First-principles data

LDA predicts that Ru7Pt in P4/mmm has a density of 13.60 g/cm³, a mean distance to the nearest neighbour of 2.630 Å, a lattice constant a of 4.539 Å, a lattice constant c of 5.350 Å and a mean distance from the Pt site to its 10 nearest neighbours of 2.650 Å.

PBE gives Nd2VCrO6 in P4/mmm, No. 123 a density of 7.023 g/cm³, a mean distance to the nearest neighbour of 2.081 Å, a lattice constant a of 3.870 Å, a lattice constant c of 7.696 Å and a mean distance from the Nd site to its 12 nearest neighbours of 2.732 Å.

LDA gives Mg2SnGeO6 in R3, No. 146 a density of 5.472 g/cm³, a mean distance to the nearest neighbour of 1.940 Å, a lattice constant a of 5.079 Å, a lattice constant c of 13.69 Å and a mean distance from the Mg site to its first shell of neighbours of 2.059 Å.

PBE predicts that Ba2CuTe3 in P-6, No. 174 has a density of 4.045 g/cm³, a mean distance to the nearest neighbour of 2.822 Å, a lattice constant a of 8.065 Å, a lattice constant c of 5.254 Å and a mean distance from the Te site to its first shell of neighbours of 2.518 Å.

PBE gives rocksalt InN a density of 8.259 g/cm³, a mean distance to the nearest neighbour of 2.348 Å, a lattice constant a of 4.697 Å and a mean distance from the In site to its 6 nearest neighbours of 2.348 Å. In experiments on InN (P63mc), the density is 6.81 g/cm³ (298 K).

PBEsol predicts that CsCl-type RbBr in Pm-3m (+2.25% uniaxial strain along [110]) has a density of 4.024 g/cm³, a mean distance to the nearest neighbour of 3.501 Å, a shortest distance from Rb to its first shell of neighbours of 3.501 Å, a longest distance from Rb to its first shell of neighbours of 3.578 Å and a mean transverse strain of -0.586 %. Experiment gives unstrained RbBr (cubic, Fm-3m) a density of 3.35 g/cm³ (298 K).

PBEsol gives W3AlC2 in P63/mmc, No. 194 a density of 13.57 g/cm³, a mean distance to the nearest neighbour of 2.227 Å, a lattice constant a of 3.033 Å, a lattice constant c of 18.51 Å and a mean distance from the W site to its first shell of neighbours of 2.136 Å.

PBEsol gives Zn4SeTe3 in P3m1 a density of 5.652 g/cm³, a mean distance to the nearest neighbour of 2.556 Å, a lattice constant a of 4.211 Å, a lattice constant c of 13.84 Å and a mean distance from the Zn site to its 4 nearest neighbours of 2.585 Å.

PBEsol gives MgGaP2C2 in Pmm2, No. 25 a density of 2.925 g/cm³, a mean distance to the nearest neighbour of 1.915 Å, a lattice constant a of 2.580 Å, a lattice constant b of 4.409 Å, a lattice constant c of 8.982 Å and a mean distance from the Ga site to its 6 nearest neighbours of 2.584 Å.

PBE predicts that BAlSb2 in P-4m2, No. 115 has a density of 4.892 g/cm³, a mean distance to the nearest neighbour of 2.437 Å, a lattice constant a of 4.021 Å, a lattice constant c of 5.907 Å and a mean distance from the B site to its 4 nearest neighbours of 2.373 Å.

r2SCAN predicts that Ge2Bi2S2Te3 in Cm, No. 8 has a density of 5.862 g/cm³, a mean distance to the nearest neighbour of 2.625 Å, a lattice constant a of 13.56 Å, a lattice constant b of 6.038 Å, a lattice constant c of 9.692 Å and a β of the conventional cell of 133.9 °.

PBEsol predicts that LiIrAl2 in Fm-3m, No. 225 has a density of 7.759 g/cm³, a mean distance to the nearest neighbour of 2.601 Å, a lattice constant a of 6.006 Å and a mean distance from the Al site to its 8 nearest neighbours of 2.601 Å. Measurements on it find a = 6.006 Å (diffraction).

PBEsol gives Mn3HgS3Se in Pm, No. 6 a density of 4.885 g/cm³, a mean distance to the nearest neighbour of 2.433 Å, a lattice constant a of 6.550 Å, a lattice constant b of 4.033 Å, a lattice constant c of 6.957 Å and a β of the conventional cell of 90.12 °.

PBEsol predicts that BaSrSnZrO6 in Pmmm, No. 47 has a density of 6.296 g/cm³, a mean distance to the nearest neighbour of 2.224 Å, a lattice constant a of 4.140 Å, a lattice constant b of 5.808 Å, a lattice constant c of 5.823 Å and a mean distance from the Sn site to its 6 nearest neighbours of 2.054 Å.

PBE+D3(BJ) gives Td-WSe2 in Pmn21, No. 31 a density of 9.258 g/cm³, a mean distance to the nearest neighbour of 2.548 Å, a lattice constant a of 3.288 Å, a lattice constant b of 5.909 Å, a lattice constant c of 12.62 Å and a mean distance from the Se site to its 3 nearest neighbours of 2.572 Å. When WSe2 (P63/mmc) is measured, the density is 9.2 g/cm³.

PBEsol gives Nb3CrC2 in Cm, No. 8 a density of 7.667 g/cm³, a mean distance to the nearest neighbour of 2.078 Å, a lattice constant a of 10.89 Å, a lattice constant b of 3.053 Å, a lattice constant c of 5.265 Å and a β of the conventional cell of 118.6 °.

PBE predicts that VO2 in Pnma, No. 62 has a density of 2.859 g/cm³, a mean distance to the nearest neighbour of 1.799 Å, a lattice constant a of 5.927 Å, a lattice constant b of 3.845 Å, a lattice constant c of 8.456 Å and a shortest distance from V to another atom of 1.762 Å. In the lab, VO2 (P21/c) shows a density of 4.65 g/cm³ (specific gravity).

rev-vdW-DF2 predicts that Na2Co3F8 in R-3m, No. 166 has a density of 3.666 g/cm³, a mean distance to the nearest neighbour of 2.077 Å, a lattice constant a of 6.150 Å, a lattice constant c of 15.54 Å and a mean distance from the Na site to its 3 nearest neighbours of 2.260 Å.

PBEsol predicts that CSi3 in Cm, No. 8 has a density of 3.050 g/cm³, a mean distance to the nearest neighbour of 1.981 Å, a lattice constant a of 20.09 Å, a lattice constant b of 2.755 Å, a lattice constant c of 5.812 Å and a β of the conventional cell of 102.1 °.

r2SCAN gives K2La2Si3O10 in I4/mmm, No. 139 a density of 5.084 g/cm³, a mean distance to the nearest neighbour of 1.936 Å, a lattice constant a of 3.581 Å, a lattice constant c of 30.58 Å and a mean distance from the K site to its 5 nearest neighbours of 2.628 Å.

PBEsol predicts that LuRh2InBi in I4mm, No. 107 has a density of 10.38 g/cm³, a mean distance to the nearest neighbour of 2.690 Å, a lattice constant a of 4.315 Å, a lattice constant c of 12.10 Å and a mean distance from the Lu site to its 16 nearest neighbours of 3.505 Å.

r2SCAN predicts that elpasolite-type Cs2AgInF6 (+3% strain applied along the [001] axis) has a density of 5.325 g/cm³, a mean distance to the nearest neighbour of 2.341 Å, a shortest distance from Ag to its first shell of neighbours of 2.397 Å, a longest distance from Ag to its first shell of neighbours of 2.566 Å and a mean transverse strain of -0.897 %.

PBEsol gives PbMgSSe in Pmm2, No. 25 a density of 5.704 g/cm³, a mean distance to the nearest neighbour of 2.664 Å, a lattice constant a of 4.144 Å, a lattice constant b of 5.613 Å, a lattice constant c of 4.288 Å and a mean distance from the Mg site to its 4 nearest neighbours of 2.668 Å.

r2SCAN predicts that anatase HfO2 (at 9 GPa) has a density of 8.796 g/cm³, a mean distance to the nearest neighbour of 2.024 Å and a shortest distance from Hf to another atom of 2.024 Å. When HfO2 (phase not stated) at ambient pressure is measured, the density is 10.2 g/cm³.

PBE+D3(BJ) predicts that AuAlPI in R3m, No. 160 has a density of 7.447 g/cm³, a mean distance to the nearest neighbour of 2.631 Å, a lattice constant a of 3.867 Å, a lattice constant c of 19.72 Å and a mean distance from the I site to its 3 nearest neighbours of 3.025 Å.

PBE predicts that K4RuIrO6 in C2, No. 5 has a density of 5.247 g/cm³, a mean distance to the nearest neighbour of 2.220 Å, a lattice constant a of 5.777 Å, a lattice constant b of 9.997 Å, a lattice constant c of 6.305 Å and a β of the conventional cell of 108.4 °.

r2SCAN gives InSc3AlN5 in Cm, No. 8 a density of 5.181 g/cm³, a mean distance to the nearest neighbour of 2.168 Å, a lattice constant a of 10.39 Å, a lattice constant b of 3.164 Å, a lattice constant c of 7.749 Å and a β of the conventional cell of 119.3 °.

PBE gives ZnGeAs2 in R3m, No. 160 a density of 5.045 g/cm³, a mean distance to the nearest neighbour of 2.457 Å, a lattice constant a of 4.075 Å, a lattice constant c of 19.76 Å and a mean distance from the As site to its 4 nearest neighbours of 2.495 Å. As measured, ZnGeAs2 (I-42d) has a density of 5.26 g/cm³ (298 K, pycnometry).

PBE gives Sr2HfTiO6 in P4/mmm, No. 123 (ordered P4/mmm structure with 33% unlike-atom pairs) a density of 6.230 g/cm³ and a mean distance to the nearest neighbour of 2.153 Å.

PBE gives Cu2InScO4 in P-3m1, No. 164 a density of 5.326 g/cm³, a mean distance to the nearest neighbour of 1.927 Å, a lattice constant a of 3.302 Å, a lattice constant c of 11.59 Å and a mean distance from the Sc site to its 6 nearest neighbours of 2.152 Å.

PBE gives Cu2TaNbO6 in R3, No. 146 a density of 7.289 g/cm³, a mean distance to the nearest neighbour of 1.985 Å, a lattice constant a of 5.225 Å, a lattice constant c of 14.37 Å and a mean distance from the Cu site to its 6 nearest neighbours of 2.448 Å.

PBEsol predicts that FeAs in F-43m, No. 216 has a density of 6.271 g/cm³, a mean distance to the nearest neighbour of 2.240 Å, a lattice constant a of 5.174 Å and a shortest distance from Fe to another atom of 2.240 Å. Experimentally, FeAs (Pnma) has a density of 7.83 g/cm³.